First-principles data

We ran GGA-PBEsol on cubic Cr6CdGe [Pm-3, cubic] (biaxially strained by -0.8% in the (001) plane) and found that its ρ is 8.401 g/cm3, its ⟨dNN⟩ is 2.220 Å, its min. Cr–1NN distance is 2.082 Å, its maximum first-shell bond length around chromium is 2.116 Å and its (001) out-of-plane strain is 0.528 %.

When cubic BaSrTiPbO6 [F-43m, cubic] is calculated with GGA-PBEsol, the ρ is 7.002 g/cm3, the ⟨dNN⟩ is 2.157 Å, the a-axis lattice constant is 8.175 Å and the average distance from the Pb site to its 6 nearest neighbors is 2.138 Å.

When cubic EuAu2Sn [Fm-3m, cubic] (biaxially strained by -2.4% in the (110) plane) is calculated with GGA-PBEsol, the ρ is 12.95 g/cm3, the ⟨dNN⟩ is 2.955 Å, the min. Eu–1NN distance is 3.004 Å, the maximum first-shell bond length around europium is 3.050 Å and the (110) out-of-plane strain is 2.982 %.

When cubic RhCo [Pm-3m, cubic] is calculated with LDA (remark: not the ground state), the ρ is 11.25 g/cm3, the ⟨dNN⟩ is 2.494 Å, the a-axis lattice constant is 2.880 Å and the minimum Rh–neighbor distance d_min is 2.494 Å.

We ran GGA-PBE on orthorhombic Ga6NP5 [C222, orthorhombic] and found that its ρ is 4.262 g/cm3, its ⟨dNN⟩ is 2.236 Å, its a-axis lattice constant is 5.356 Å, its lattice parameter b is 15.96 Å, its length of lattice vector c is 5.352 Å and its average first-shell bond length around the Ga site is 2.261 Å.

When cubic Ga4As3N [P-43m, cubic] is calculated with GGA-PBE, the ρ is 5.304 g/cm3, the ⟨dNN⟩ is 2.234 Å, the a-axis lattice constant is 5.452 Å and the average distance from the N site to its 4 nearest neighbors is 2.099 Å.

We ran GGA-PBE on B1 CdSe and found that its ρ is 6.755 g/cm3, its ⟨dNN⟩ is 2.865 Å, its a-axis lattice constant is 5.731 Å and its average distance from the Se site to its 6 nearest neighbors is 2.865 Å. Experimentally, CdSe (hexagonal, P63mc) has a density of 5.68 g/cm³ (single crystal, 293 K).

We ran GGA-PBE on trigonal PdCo [P-3m1, trigonal] (remark: not the ground state) and found that its ρ is 10.26 g/cm3, its ⟨dNN⟩ is 2.533 Å, its a-axis lattice constant is 2.690 Å, its length of lattice vector c is 8.537 Å and its average distance from the Pd site to its 12 nearest neighbors is 2.720 Å.

We ran r²SCAN on cubic Sr2CrGeO6 [Fm-3m, cubic] and found that its ρ is 5.883 g/cm3, its ⟨dNN⟩ is 2.059 Å, its a-axis lattice constant is 7.646 Å and its average distance from the Ge site to its 6 nearest neighbors is 1.893 Å.

We ran GGA-PBE on CsCl-type LaMg and found that its ρ is 4.347 g/cm3, its ⟨dNN⟩ is 3.434 Å, its a-axis lattice constant is 3.965 Å and its average distance from the Mg site to its 8 nearest neighbors is 3.434 Å. In the lab, it shows a = 3.96 Å (diffraction).

When orthorhombic BN [Fmm2, orthorhombic] is calculated with r2SCAN+rVV10, the ρ is 2.328 g/cm3, the ⟨dNN⟩ is 1.444 Å, the a-axis lattice constant is 2.504 Å, the lattice parameter b is 6.532 Å, the length of lattice vector c is 4.329 Å and the minimum B–neighbor distance d_min is 1.444 Å. In the lab, BN (c-BN, F-43m) shows a density of 3.487 g/cm³ (298 K).

We ran GGA-PBEsol on trigonal TiO2 [P3221, trigonal] and found that its ρ is 2.244 g/cm3, its ⟨dNN⟩ is 1.808 Å, its a-axis lattice constant is 5.713 Å, its length of lattice vector c is 6.274 Å and its average distance from the Ti site to its 4 nearest neighbors is 1.808 Å. When TiO2 (rutile, P42/mnm) is measured, the density is 4.2 g/cm³.

We ran GGA-PBEsol on CdMgSSe [P3m1] and found that its ρ is 4.045 g/cm3, its ⟨dNN⟩ is 2.498 Å, its a-axis lattice constant is 4.174 Å, its length of lattice vector c is 6.740 Å and its average distance from the Mg site to its 4 nearest neighbors is 2.528 Å.

When rhombohedral CdCoO2 [R3m, rhombohedral] is calculated with GGA-PBE (remark: not the ground state), the ρ is 5.927 g/cm3, the ⟨dNN⟩ is 2.018 Å, the a-axis lattice constant is 3.392 Å, the length of lattice vector c is 17.15 Å and the average distance from the Co site to its 4 nearest neighbors is 2.008 Å.

When cubic Mo7Ru [Im-3m, cubic] is calculated with GGA-PBEsol, the ρ is 10.62 g/cm3, the ⟨dNN⟩ is 2.697 Å, the a-axis lattice constant is 6.228 Å and the average distance from the Mo site to its 8 nearest neighbors is 2.697 Å.

When orthorhombic Cd2GaTaP4 [Pmm2, orthorhombic] is calculated with GGA-PBEsol, the ρ is 5.420 g/cm3, the ⟨dNN⟩ is 2.394 Å, the a-axis lattice constant is 3.942 Å, the lattice parameter b is 8.010 Å, the length of lattice vector c is 5.815 Å and the average distance from the P site to its 4 nearest neighbors is 2.465 Å.